First-principles data

formula, symmetry, system, method, remark, theoretical band gap [eV], expt.
C10H8N2, P21/c, "+3% uniaxial strain along [001], other dimensions held", vdW-DF3-opt1, -, 3.21, -
Mg8Cu5AuGe2, C2/m, at 8 GPa, BEEF-vdW, -, 0.00, -
A-site-ordered perovskite Cu3Cr4YO12, -, -, r2SCAN+rVV10, doubtful, 0.00, -
delta-oxovanadium(V) phosphate, -, +2% strain applied along the [001] axis, DD-r2SCANH, -, 4.50, -
C8H6N2O2S4, "P-1, no. 2", -, r2SCAN+D4, -, 1.31, -
indium tin chromium chloride (InSnCrCl6), "P3, no. 143", "[1-100], [11-20] shear strain component = +4.5%", HSE06 hybrid DFT, -, 2.73, -
GaAl3SbPAs2, Imm2, Imm2 order with 50% unlike pairs, DD-r2SCANH, -, 1.37, -
hafnium niobium sulfide (HfNbS4), "P-3m1, no. 164", +2.4% strain applied along the [1-100] axis, HSE06 hybrid DFT, -, 0.00, -
potassium iridium selenide (KIrSe2), "R-3m, no. 166", -, optB88-vdW, -, 0.89, -
gamma-iron disilicide, -, under biaxial strain of +1% in the (111) plane, MS2, -, 0.00, "unstrained FeSi2 (beta (orthorhombic), Cmce): band gap = 0.81 eV (single crystal, 70 K, optical transmission)"
GaAlPSb, P3m1, +3.38% shear strain between [0001] and [11-20], r2SCAN meta-GGA, -, 0.00, -
RhPt3, Pm-3m, -, HISS, -, 0.00, -
C4H5N3O2, "P1, no. 1", "under uniaxial strain of +3% in the [100] direction, other dimensions fixed", DSH, -, 5.27, -
Ir2ZrSiGe, "I4mm, no. 107", -4.5% strain applied along the [001] axis, DFT (PBEsol), -, 0.00, -
PdNb2S6, C2/m, -2% uniaxial strain along [010], rVV10, -, 0.00, -
intermetallic HfCoGa2, "Cmcm, no. 63", -, PBEsol+DMFT, -, 0.00, -
LuSF, "R-3m, no. 166", "[0001], [11-20] shear strain component = +1.12%", DFT (PBEsol), -, 2.13, -
intermetallic RuIn3, "P4_2/mnm, no. 136", under biaxial strain of +3% in the (110) plane, HSE06 hybrid DFT, -, 0.44, -
SrAg2S2, I41/amd, -0.75% uniaxial strain along [100], HSE06 hybrid DFT, -, 3.08, -
Ga3In5Te4Se4, "P3m1, no. 156", under biaxial strain of -1.5% in the (0001) plane, TASK, -, 1.04, -
CrPd3, I4/mmm, -1.6% biaxial strain in the (001) plane, DFT (PBEsol), -, 0.00, -
cerium cobalt nickel nitride (Ce2CoNiN), "P4/mmm, no. 123", -, PBEsol+SOC, -, 0.00, -
SrSi4O9, "P-6c2, no. 188", constrained to the BaSi4O9 lattice, M05-2X, -, 9.03, -
intermetallic TiNbCu8, "P4/m, no. 83", -, r2SCAN meta-GGA, -, 0.00, -